Computed values

Q: What does DFT-r2SCAN give for scheelite lutetium niobate (space group I4₁/a)?
A: The hole mass (harmonic mean over directions) is 2.052 m_e.

Task: estimate the DFT-r2SCAN result for SrMg2Lu (space group P4/mmm).
Answer: volume 30.7 Å³ per atom

Task: estimate the PET-MAD-S 1.6+D3(BJ) (machine-learned potential) result for copper(I) iodide (space group P3̄m1).
Answer: volume 26.0 Å³ per atom
In the lab, CuI (F-43m) shows a volume of 27.74 Å³/atom (diffraction).

Task: estimate the SevenNet-l3i5 (machine-learned potential) result for Na₃Ta₂NbO₉ (space group Cmmm).
Answer: bulk modulus 189 GPa

Q: What does PET-OMAD-S (machine-learned potential) give for γ-TiCu (space group P4/nmm) (+4.5% shear, axes [100] and [001])?
A: The energy relative to the unstrained cell is 8.273 meV/atom and the shear stress is 4.279 GPa.

Q: What does DFT-r2SCAN give for lead dioxide (space group Fm3̄m)?
A: The energy of formation is -0.85 eV per atom.
When PbO2 (β, P42/mnm) is measured, the formation enthalpy is -66.12 kcal/mol, or -0.9557 eV/atom (298 K).

Q: What does DFT-PBEsol give for Rb₂KTcO₄ (space group I4̄) (P = 2.5 GPa) (remark: doubtful)?
A: The static permittivity is 7.9.

Q: What does DFT (LDA) give for ZrRhPdCu (space group Pmmm) (remark: doubtful: it includes the strain energy of another functional's geometry)?
A: The energy of formation is -0.65 eV per atom.

Task: estimate the DFT-HSE06 result for AgCuCo2O4 (space group P-6m2).
Answer: mean electron mass 0.75 electron masses

Task: estimate the DFT-HSE06 result for kesterite MgCu₂SnSe₄ (+1.5% shear, axes [110] and [001]).
Answer: calculated smallest direct gap 0.952 eV

Task: estimate the DFT-HSE06 result for Pd₅AuAg₂ (space group P2/m).
Answer: volume 15.9 Å³ per atom

Q: What does optB88-vdW give for Hf₂Rh₂AsP (space group P4̄m2)?
A: The volume is 18.2 Å³ per atom.

Task: estimate the r²SCAN-L result for half-Heusler TiCoSb (space group F-43m).
Answer: volume 16.8 Å³ per atom

Q: What does mBEEF give for Sn₂OH₂ (space group C2/m) (remark: doubtful: it includes the strain energy of another functional's geometry)?
A: The energy of formation is -0.25 eV per atom.

Task: estimate the PET-OMAD-S (machine-learned potential) result for CdBePH (space group P3m1).
Answer: volume 13.0 Å³ per atom

Task: estimate the HISS result for Pd₁₀MgZn (space group C2/m).
Answer: density of states within about 0.4 eV of the Fermi level 0.695 states/eV per atom